## NbSnS₂Se₂ (C2/m, #12), free-standing 2D crystal, N = 2 layers
rev-vdW-DF2 results
computed bandgap: 0.0 eV

## gamma-CsPbI3 (Pnma)
DFT-HSE06 results
computed bandgap: 3.2 eV

## CuAgHgSiSe₂Te₂ (Aem2, #39)
r2SCANh results
computed bandgap: 1.2 eV

## Nb₃V₃CoRh (R3, #146)
DFT (LDA) results
computed bandgap: 0.0 eV

## CeRu4Sn6 (I-42m), (001) surface, 14.6 Å film
HISS results
computed bandgap: 0.0 eV

## NbNi2Al (P4/mmm), (110) surface, 5.9 Å film
optB88-vdW results
computed bandgap: 0.0 eV
expt.: bulk NbNi2Al (Fm-3m): band gap 0 eV (a metal, no gap)

## Nb₂CrMn (Fm-3m, #225), (110) facet, 10.8 Å thick film
MGGAC results
computed bandgap: 0.0 eV

## Ti₂NiAu (P4mm, #99), (110) facet, 11.1 Å thick film
HISS results
computed bandgap: 0.0 eV

## Mg₆RhAg (I4/mmm, #139)
rev-vdW-DF2 results
computed bandgap: 0.0 eV

## V₄Pt (R-3m, #166), (10-11) facet, 7.0 Å thick film
TASK results
computed bandgap: 0.0 eV

## LiTlCl₄ (C2/m, #12)
r2SCAN+D4 results
computed bandgap: 2.5 eV

## ordered Ba₀.₈Ca₀.₂Te (R-3m, #166)
HISS results
computed bandgap: 2.5 eV

## Ir₃RhAl₄ (I4/mmm, #139), (100) facet, 6.3 Å thick film
DFT-HSE06 results
computed bandgap: 0.0 eV

## K₂Pd₂CoS₄ (Fmmm, #69)
DFT-PBEsol results
computed bandgap: 0.0 eV

## Mg2CdN2 (I4/mmm), (110) surface, 4.4 Å film
HSE03 results
computed bandgap: 1.3 eV

## Ga₃Al₂As₄Sb (Cm, #8)
HSE12s results
computed bandgap: 1.6 eV

## RhSb, (001) film, about 10 Å thick, with As for the outermost Sb
HISS results
computed bandgap: 0.0 eV

## TiMo2Ga2 (P4/mbm), (100) surface, 13.3 Å film
DFT-PBEsol results
computed bandgap: 0.0 eV

## Ca₂Pd₂SnGe₃ (Cm, #8)
DFT-r2SCAN results
computed bandgap: 0.0 eV

## BaIrAs₂ (Cmcm, #63), (100) facet, 11.5 Å thick film
HSE12 results
computed bandgap: 0.0 eV

## La₂AuP₂O (C2/m, #12), (110) facet, 11.9 Å thick film
MS1 results
computed bandgap: 0.5 eV

## ordered PuAs₀.₅P₀.₅ (P4/mmm, #123)
DFT-r2SCAN results
computed bandgap: 0.0 eV

## Au₂Rh₂Ge₂Se₇S (Cm, #8)
evGW0@r2SCAN results
computed bandgap: 0.7 eV

## Cd₂HfSnO₆ (P2₁/c, #14)
DFT-HSE06 results
computed bandgap: 3.6 eV